Computed values

r2SCAN meta-GGA gives Ba₃Sr₂Au₄ (C2/m) a volume of 39 Å³/atom.
r2SCAN meta-GGA gives Nb₄Ru₅In (P4/mmm) a volume of 16 Å³/atom.
r²SCAN+U predicts that quadruple perovskite BiCu₃Mn₄O₁₂ has a volume of 10 Å³/atom.
r2SCAN meta-GGA gives Ca₈Cu₂Al (C2/m) a volume of 31 Å³/atom.
r2SCAN meta-GGA predicts that La4Ni2Ag3 (P2/m) has a volume of 24 Å³/atom.
r²SCAN+rVV10 predicts that InPS₄ (C222₁) has a volume of 24 Å³/atom. In the lab, InPS4 (I-4) shows a volume of 23.87 Å³/atom (diffraction).
r²SCAN+rVV10 predicts that AsTeCl (P3m1) has a volume of 27 Å³/atom.
r2SCAN meta-GGA predicts that Ba₇Cu₃ (P6₃mc) has a volume of 44 Å³/atom.
r²SCAN+rVV10 predicts that C₂₀H₂₆CuN₄O₈ (P1̄) has a volume of 9 Å³/atom.
r2SCAN meta-GGA predicts that LiSiB₆ (Cmce) has a volume of 9 Å³/atom.
r2SCAN meta-GGA gives Mg₄Pd₅Bi (P4/mmm) a volume of 17 Å³/atom.
r2SCAN meta-GGA predicts that La₂NiAg (P4/mmm) has a volume of 25 Å³/atom.
r2SCAN meta-GGA predicts that LaScGe₂ (Pnma) has a volume of 23 Å³/atom.
r2SCAN meta-GGA predicts that NaBa₃Gd₃Si₆O₂₀ (Ama2) has a volume of 15 Å³/atom.
r²SCAN+rVV10 predicts that C₇H₇BrO (P2₁) has a volume of 10 Å³/atom. When it is measured, the volume is 11.15 Å³/atom (295 K, diffraction).
r2SCAN meta-GGA gives ScCoAs2 (P4/nmm) a volume of 16 Å³/atom.
r2SCAN meta-GGA gives ScNiCuGa (F4̄3m) a volume of 14 Å³/atom.
r2SCAN meta-GGA predicts that MnNiPdPt (Pmmm) has a volume of 14 Å³/atom.
r2SCAN meta-GGA predicts that LaYPd₄Ge₂ (P6̄m2) has a volume of 20 Å³/atom.
r2SCAN meta-GGA gives SrLa₂Sn₉ (P4/mmm) a volume of 28 Å³/atom.
r2SCAN meta-GGA gives Y6MgSi2Se14 (P3) a volume of 24 Å³/atom.
r2SCAN meta-GGA gives Sr₃PoO₆ (P2₁/c) a volume of 16 Å³/atom.
r2SCAN meta-GGA predicts that Sc₂CrB₆ (Pbam) has a volume of 9 Å³/atom. In the lab, it shows a volume of 8.91 Å³/atom (diffraction).
r²SCAN+U gives Cu2FeF9 (P-3m1) a volume of 13 Å³/atom.
r2SCAN meta-GGA predicts that LaPdAl (Pbcm) has a volume of 22 Å³/atom.
r²SCAN+rVV10 predicts that Ba₂Rh₂Ga (R3̄m) has a volume of 31 Å³/atom.
r2SCAN meta-GGA gives ScCoIr₂B (P4/mmm) a volume of 13 Å³/atom.
r2SCAN meta-GGA gives Ba₂PdGaAl₆ (R3̄m) a volume of 24 Å³/atom.
r2SCAN meta-GGA gives Hf₃Zr₂In (Cmmm) a volume of 22 Å³/atom.
r²SCAN+rVV10 predicts that BaAgAuTe2 (Cmme) has a volume of 30 Å³/atom.
r²SCAN+rVV10 predicts that RhPoAt (C2/m) has a volume of 30 Å³/atom.
r2SCAN meta-GGA gives Fe₉Ge (C2/m) a volume of 12 Å³/atom.